Calculated properties

r2SCAN run on LuLiO₂ [P-42₁m] finished: theoretical minimum direct band gap = 4.90 eV
HSE06 run on YSeF [P-6m2] finished: theoretical minimum direct band gap = 2.30 eV, density = 5.69 g/cm3, energy relative to competing phases = 42 meV atom⁻¹
HSE06 run on TaHfYO₆ [P2₁/c] finished: theoretical minimum direct band gap = 6.09 eV, theoretical fundamental gap including spin–orbit effects = 6.02 eV, density = 8.03 g/cm3, energy relative to competing phases = 31 meV atom⁻¹
r²SCAN+rVV10 run on 2H-ScCuO₂ finished: theoretical minimum direct band gap = 2.55 eV [experiment: ScCuO2 (3-layer polytype, R-3m): optical gap = 3.88 eV (powder, UV-vis absorption spectra)]
HSE06 run on BaSn4Te5 [I4/m] finished: theoretical minimum direct band gap = 1.05 eV
HSE06 run on polar orthorhombic ZrO₂ finished: theoretical minimum direct band gap = 5.64 eV [experiment: ZrO2 (monoclinic, P21/c): smallest direct gap = 5.3 eV (electron energy loss spectroscopy)]
HSE06 run on Li₆RbCsS₄ [Cm] finished: theoretical minimum direct band gap = 4.21 eV
HSE06 run on Sc₂MgO₄ [Fd-3m] finished: theoretical minimum direct band gap = 5.73 eV
r²SCAN+rVV10 run on Cu₃YTe₃ [R-3] finished: theoretical minimum direct band gap = 1.25 eV [experiment: Cu3YTe3 (trigonal, P-3): band gap = 0.72 eV (thermal gap from conductivity)]
HSE06 run on SrAtF [P4/nmm] finished: theoretical minimum direct band gap = 4.21 eV
HSE06 run on WZn₃N₄ [Pmn2₁] finished: theoretical minimum direct band gap = 4.08 eV, theoretical fundamental gap including spin–orbit effects = 3.85 eV [experiment: band gap = 4.0 eV (powder, diffuse reflectance)]
HSE06 run on SnCaO₃ [R-3] finished: theoretical minimum direct band gap = 5.06 eV